Simulation summary

SbSBr (#12), pressurized to 2 GPa by r²SCAN+rVV10 -> atomic volume 25 Å³/atom; vs experiment: SbSBr (Pnma) at ambient pressure: volume 26.75 Å³/atom (diffraction)
Cd3ZnSeTe3 (R3m) by Stillinger-Weber (force field) -> atomic volume 31 Å³/atom
Ra2SeF2 (#139) by DFT-PBEsol (remark: doubtful) -> hole effective mass m_h* harmonically averaged over directions 1.056 m₀
CaZr2TeO8 (Cmmm), +3% biaxial strain in the (001) plane by DFT-r2SCAN -> atomic volume 13 Å³/atom
MgRh2NiC (#123) by DFT (LDA) -> formation energy from the elements -0.3 eV per atom
Sr2CuZn (#160), at the lattice parameters of Ba2CuZn by rVV10 -> average nearest-neighbor distance 2.974 Å, ⟨d⟩ from the Sr site to its 6 NNs 3.322 Å
TiRu (#62) by PET-OMat-S (machine-learned potential) -> formation energy from the elements -0.4 eV per atom; vs experiment: TiRu (Pm-3m): formation enthalpy -154 kJ/mol, or -0.798 eV per atom (by calorimetry)
AlSe (#58) by DFT-HSE06 (remark: doubtful: it includes the strain energy of another functional's geometry) -> formation energy from the elements -0.8 eV per atom
NbNi4 (#87) by DFT-r2SCAN (remark: without LO-TO splitting) -> ω_max(Γ) 245 cm⁻¹
FrPtF6 (#166), biaxial ε_∥ = +2%, (0001) plane by HSE03 (remark: doubtful: the cell isn't fully relaxed; without LO-TO splitting) -> ω_max(Γ) 643 cm⁻¹
AgPtNiZn (#119), at the lattice parameters of MgPtNiZn by rSCAN -> density of electronic states g(E) within roughly 0.2 eV on either side of the Fermi level 0.469 states/eV per atom, mean magnitude of the group velocity on the Fermi surface 5.797 10⁵ m/s, largest local magnetic moment (spin contribution) 0.056 Bohr magnetons
Zn2Ge2P2SbAs (#1), under biaxial strain of +2.4% in the (001) plane, other dimensions fixed by DFT-HSE06 -> calculated minimum direct band gap 0.926 eV, strain energy per atom 12.21 meV atom⁻¹, mean in-plane normal stress in the tension-positive convention 3.397 GPa
HfAu2Zn (#123) by DFT-PBEsol -> atomic volume 17 Å³/atom
Ni2VPO7 (#8) by OFR2 -> calculated E_g 1.4 eV
Pb5Si2C (#156) by DFT (LDA) -> atomic volume 25 Å³/atom
CaPb3Ga4O10 (P1) by evGW@r²SCAN -> calculated E_g 3.2 eV